With HSE, we obtain for Ti₆IrBi (Pm-3, cubic) (P = 6 GPa) a volume of 16.2 Å3/atom.
Calculations on VPtSe2Te2 (P-3m1) (on the lattice of TaPtSe2Te2) with r²SCAN+rVV10 yield an elastic stiffness coefficient c$_{13}$ of 21.08 GPa, an elastic stiffness coefficient c$_{33}$ of 10.92 GPa, an elastic stiffness coefficient c$_{44}$ of 23.24 GPa, a largest local magnetic moment (spin contribution) of 1.683 μ_B and a ν$_{VRH}$ of 0.335.
In experiments on unstrained Sr3V2O8 (R-3m), the band gap is 3.45 eV (powder, 295 K, UV-visible diffuse reflectance). Calculations on strontium orthovanadate (C2) (biaxial ε$_∥$ = +1.6%, (001) plane) with LDA yield a calculated lowest direct bandgap of 3.725 eV.
Calculations on AgLiWO$_4$ (I-4) with GGA-PBEsol yield a static dielectric constant κ of 6.0.
With r²SCAN, we obtain for Ba$_6$Bi$_3$S$_2$ (I4/mmm) a formation enthalpy of -1.48 eV per atom.
In experiments on Mg2Ni (P6222), the volume is 17.17 Å³/atom (diffraction). With r²SCAN, we obtain for hexagonal Mg$_2$Ni a volume of 16.6 Å3/atom.
Calculations on Mn$_3$Co$_4$Sn$_2$ (P-3m1) with GGA-PBEsol yield a DOS within ~0.2 eV of E$_F$ of 0.473 states/eV per atom, a spin polarization around the Fermi energy of 42.16 % and a largest local magnetic moment (spin contribution) of 3.131 μ_B.
With r²SCAN+D3(BJ), we obtain for HRhS$_2$ (Pmn2$_1$) a volume of 15.6 Å3/atom.
With r²SCAN, we obtain for Sr$_2$FeTaO$_6$ (Fm-3m) (remark: doubtful: two programs disagree under PBEsol) a θ$_D$^el of 544.8 K.
Calculations on GeH$_3$BCl$_5$NSi (P2$_1$/m) with HSE06+D3(BJ) (remark: doubtful: it includes the strain energy of another functional's geometry) yield a formation enthalpy of -0.81 eV per atom.
Calculations on Pb$_2$Sn$_3$HgTe$_6$ (C2/m) (-1.6% uniaxial strain parallel to [010]) with GGA-PBEsol yield a volume of 31.0 Å3/atom.
With HSE06+D3(BJ), we obtain for fluorine (I4/m) (at 8 GPa) a calculated band gap of 5.66 eV.
With SevenNet-l3i5 (machine-learned potential), we obtain for LiPbTeF (P4/nmm) a minimum optical phonon frequency ω$_{min}$ at the Γ point (imaginary modes negative) of -30.04 1/cm.
With SG4, we obtain for NaF$_5$ (I4$_1$/amd) (at 5 GPa) a volume of 11.9 Å3/atom.
Calculations on Ga$_4$BN$_4$As (R3m) (at 4 GPa) with LDA yield a DOS within ~0.2 eV of E$_F$ of 0.127 states/eV per atom.
In the lab, unstrained MnTe (NiAs type, P63/mmc) shows an ordered moment of 5 μB (for Mn). Calculations on MnTe (P63/mmc) (+1% biaxial strain in the (0001) plane) with LDA yield a DOS within ~0.2 eV of E$_F$ of 0.573 states/eV per atom, an average band velocity magnitude at E$_F$ of 2.719 10⁵ m/s, a largest local magnetic moment (spin contribution) of 3.530 μ_B, an E(ε) − E(0) of 1.182 meV atom⁻¹ and a mean biaxial stress (tension positive) of 0.868 GPa.
In the lab, unstrained MgGeO3 (C2/c) shows a volume of 10.88 Å³/atom (293 K, diffraction). With rigid-ion Morse (force field), we obtain for orthoenstatite-type magnesium metagermanate (biaxial ε$_∥$ = -2.25%, (001) plane) a volume of 11.7 Å3/atom.
With HSE12, we obtain for MgGa$_2$Te$_4$ (Ama2) (remark: doubtful: it includes the strain energy of another functional's geometry) an energy relative to the ordered I-42m structure of 8.043 meV atom⁻¹.
With MS-PBEl, we obtain for MgAl$_2$Nb$_6$C$_3$ (Cc) a DOS within ~0.4 eV of E$_F$ of 0.373 states/eV per atom.
With GGA-PBEsol, we obtain for ordered SnAs$_{0.25}$P$_{0.75}$ (Pm-3m) a bulk elastic modulus of 82 GPa.
With AM05, we obtain for Ti$_4$N$_2$O$_5$ (I4cm) a CBM effective mass of 1.06 m0.
Calculations on Li$_3$Sn (Fm-3m) with r²SCAN yield a formation enthalpy of -0.41 eV per atom.
Calculations on C26H16O2 (P21/c) (at 1.5 GPa) with HSE06+D3 yield a calculated band gap of 2.48 eV.
With HSE, we obtain for Cs3Na3As2 (P3m1) a D$_{calc}$ of 3.220 g cm⁻³, a mean nearest-neighbour distance of 3.245 Å, a lattice parameter a of 5.220 Å and an average distance from the As site to its first coordination shell of 3.326 Å.
With r²SCAN, we obtain for Ca$_2$LaPO$_6$ (P2$_1$/c) a calculated band gap of 4.28 eV.
Calculations on Sr$_4$PBiS (I4mm) (at 2 GPa) with HSE yield a CBM effective mass of 0.14 m0.
With rev-vdW-DF2, we obtain for GaAs5 (Cc) (at 8 GPa) a D$_{calc}$ of 6.522 g cm⁻³, a mean nearest-neighbour distance of 2.493 Å, a shortest bond length from Ga to its first coordination sphere of 2.549 Å, a longest Ga–X distance (X = first-shell neighbor) of 2.616 Å and a change in cell volume of -20.27 %.
With rev-vdW-DF2, we obtain for ordered In$_{0.75}$Ga$_{0.25}$Te$_{0.5}$Se$_{0.5}$ (R3m) a volume of 31.6 Å3/atom.
Calculations on HfTa$_2$WO$_{10}$ (P4) (at 10 GPa) with r²SCAN yield a CBM effective mass of 2.77 m0.
With mBEEF, we obtain for ZrVSi2O7 (C2) (spins ferromagnetic) a largest local magnetic moment (spin contribution) of 2.671 μ_B.
With PET-OMAD-S (machine-learned potential), we obtain for NbTaIr6 (P-6m2) an elastic stiffness coefficient c$_{44}$ of 150.6 GPa, a ν$_{VRH}$ of 0.276, an aggregate compressional wave velocity V$_P$ of 5.248 km/s, an isotropic aggregate V$_S$ of 2.921 km/s and a θ$_D$^el of 396.3 K.
Calculations on CoNi$_2$Al$_8$ (P-1) (fixed CoNi$_2$Sn$_8$ cell) with r²SCAN yield a bulk elastic modulus of 20 GPa.